Computed values

DFT-PBEsol predicts that ZnTe (P63mc) has a lattice parameter along the a axis of 4.277 angstrom, a lattice parameter c of 21.00 angstrom, a density of 5.777 g/cm^3, an avg. NN distance r_NN of 2.619 angstrom and a min. internuclear distance of 2.618 angstrom. When ZnTe (F-43m) is measured, the density is 5.72 g/cm³. DFT-PBE gives a thin (11-20)-oriented layer of Al2 Ca1 Si2 (about 8 Å thick) a lattice parameter along the a axis of 7.082 angstrom, a cell length b of 7.196 angstrom, an avg. NN distance r_NN of 2.584 angstrom and an out-of-plane distance between the outermost atoms of 6.586 angstrom. DFT-PBEsol gives Ta substituting for Ti in cubic SrTiO3 (Pm-3m) (1 in 8) a lattice parameter along the a axis of 3.910 angstrom, an average of the 6 shortest interatomic distances from the doping site of 1.964 angstrom and a change in average atomic volume of 1.430 %. DFT-PBE gives a two-dimensional (2D) nanosheet of As2Se3 (arsenic triselenide) a lattice parameter along the a axis of 3.773 angstrom, a cell length b of 9.727 angstrom and an out-of-plane distance between the outermost atoms of 5.751 angstrom. DFT-PBEsol predicts that HfSn2GeO8 (P2/m) has a lattice parameter along the a axis of 4.691 angstrom, a cell length b of 3.140 angstrom, a lattice parameter c of 9.403 angstrom, a density of 7.393 g/cm^3, an avg. NN distance r_NN of 1.995 angstrom and a cell angle beta (conventional cell) of 90.47 °. DFT-PBE predicts that N4 O1 S1 Ti4 (Cm, #8) has a lattice parameter along the a axis of 5.965 angstrom, a cell length b of 10.66 angstrom and a lattice parameter c of 5.392 angstrom. DFT-r2SCAN gives Al_Zn (site 2 of 2) in ordered Mg0.2Zn0.8O (I-4m2, #119) (12.5% Al) a lattice parameter along the a axis of 3.228 angstrom, a lattice parameter c of 22.72 angstrom, an average of the 4 shortest interatomic distances from the doping site of 1.792 angstrom and a change in average atomic volume of -0.102 %. DFT-r2SCAN gives Mn substituting for Mo in WMoPt2 (Pmm2) (1 in 8) a lattice parameter along the a axis of 2.736 angstrom, a cell length b of 4.483 angstrom, a lattice parameter c of 4.944 angstrom, an average of the 12 shortest interatomic distances from the doping site of 2.786 angstrom and a change in average atomic volume of -0.184 %. DFT-PBE gives CdS (cadmium sulfide) (I-4m2, #119) (under -0.5% of biaxial strain in the (001) plane) a lattice parameter along the a axis of 4.174 angstrom and a lattice parameter c of 5.986 angstrom. DFT-r2SCAN predicts that Sc_Ti in B2 TiRu (1 in 16) has a lattice parameter along the a axis of 3.078 angstrom, an average of the 8 shortest interatomic distances from the doping site of 2.709 angstrom and a change in average atomic volume of 0.785 %. PBE+D3(BJ) gives InGaSe2 (P-6m2) a lattice parameter along the a axis of 3.898 angstrom and a lattice parameter c of 16.27 angstrom. DFT-PBE gives Hg substituting for Ga (site 2 of 2) in Ga3Al2As5 (Cm) (1 in 9) a lattice parameter along the a axis of 7.064 angstrom, a cell length b of 20.46 angstrom, a lattice parameter c of 4.081 angstrom, an average of the 4 shortest interatomic distances from the doping site of 2.637 angstrom and a change in average atomic volume of 1.273 %. DFT-PBEsol gives Ga_Ge in ordered Sn0.5Ge0.25Si0.25 (R-3m, #166) (12.5% Ga) a lattice parameter along the a axis of 4.249 angstrom, a lattice parameter c of 42.43 angstrom, an average of the 4 shortest interatomic distances from the doping site of 2.573 angstrom and a change in average atomic volume of -0.369 %. PBE+D3(BJ) gives F_O (site 3 of 3) in Sb2O5 (antimony pentoxide) (Cmcm, #63) (1 in 30) a lattice parameter along the a axis of 4.002 angstrom, a cell length b of 10.32 angstrom, a lattice parameter c of 9.779 angstrom, an average of the 3 shortest interatomic distances from the doping site of 2.318 angstrom and a change in average atomic volume of 2.244 %. DFT-r2SCAN predicts that Si_As in As2 Ga3 P1 (I-4m2, #119) (1 in 10) has a lattice parameter along the a axis of 3.958 angstrom, a lattice parameter c of 16.73 angstrom, an average of the 4 shortest interatomic distances from the doping site of 2.377 angstrom and a change in average atomic volume of -0.196 %. DFT-PBE gives cubic BAs (F-43m) a lattice parameter along the a axis of 4.817 angstrom, a density of 5.096 g/cm^3, an avg. NN distance r_NN of 2.086 angstrom and a mean interatomic distance between arsenic and its 4 nearest neighbouring atoms of 2.086 angstrom. In the lab, BAs (F-43m) shows a = 4.77 Å (zincblende) and a density of 5.22 g/cm³ (zincblende, 300 K). DFT-PBEsol gives Cu_Fe in Al9 Ba1 Fe2 (P6/mmm, #191) (16.7% Cu) a lattice parameter along the a axis of 7.950 angstrom, a lattice parameter c of 3.938 angstrom, an average of the 9 shortest interatomic distances from the doping site of 2.521 angstrom and a change in average atomic volume of 0.475 %. DFT-PBE gives a two-dimensional (2D) nanosheet of Ge1 S1 Se1 a lattice parameter along the a axis of 3.536 angstrom, a cell length b of 6.125 angstrom and an out-of-plane distance between the outermost atoms of 3.091 angstrom. PBE+D3(BJ) predicts that Fe1 Mn2 O6 (Cmce, #64) (remark: not the ground state) has a lattice parameter along the a axis of 8.575 angstrom, a cell length b of 4.937 angstrom, a lattice parameter c of 9.250 angstrom, a density of 4.439 g/cm^3, an avg. NN distance r_NN of 1.903 angstrom and an average spacing between neighboring layers of 4.625 angstrom. DFT-PBE predicts that ordered CuIn0.5Al0.5O2 (R-3m, #166) has a lattice parameter along the a axis of 3.105 angstrom and a lattice parameter c of 34.94 angstrom. DFT-PBEsol gives Sb_Te (next to 3 Ge and 3 Sn) in Ge1 Se1 Sn2 Te2 (P3m1, #156) (1 in 8) a lattice parameter along the a axis of 4.225 angstrom, a lattice parameter c of 10.73 angstrom, an average of the 6 shortest interatomic distances from the doping site of 2.984 angstrom and a change in average atomic volume of -1.009 %. DFT-PBEsol gives Al1 Ga1 O3 (R3m, #160) a lattice parameter along the a axis of 3.076 angstrom, a lattice parameter c of 17.54 angstrom, a density of 5.013 g/cm^3, an avg. NN distance r_NN of 1.888 angstrom and a min. internuclear distance of 1.776 angstrom. DFT-PBE gives P_N in WC-type niobium nitride (P-6m2, #187) (under -0.5% of biaxial strain in the (0001) plane, 1 in 27) a lattice parameter along the a axis of 2.945 angstrom, a lattice parameter c of 2.912 angstrom, an average of the 6 shortest interatomic distances from the doping site of 2.344 angstrom and a change in average atomic volume of 0.806 %. DFT-PBEsol predicts that Au1 Ga1 Mg1 (P-62m, #189) has a lattice parameter along the a axis of 7.385 angstrom and a lattice parameter c of 3.317 angstrom. When it is measured, a = 7.368, c = 3.374 Å (296 K, X-ray diffraction).